Calculated properties

According to PBE+U, TlNiVO₄ (space group Pnma) has a volume of 11.3 Å³/atom. When CaAgAs (P-62m) is measured, the volume is 21.32 Å³/atom (diffraction). According to CHGNet 0.3.0 (machine-learned potential), CaAgAs (space group P63/mmc) has a volume of 22.8 Å³/atom. According to vdW-DF-cx, TaWMo2Se8 (space group Pmm2) (remark: doubtful: it includes the strain energy of another functional's geometry) has a formation energy of -0.69 eV/atom. At the LDA level, Ga₃V₃As₈ (space group P6̄) (remark: doubtful) shows a formation energy of 0.13 eV/atom.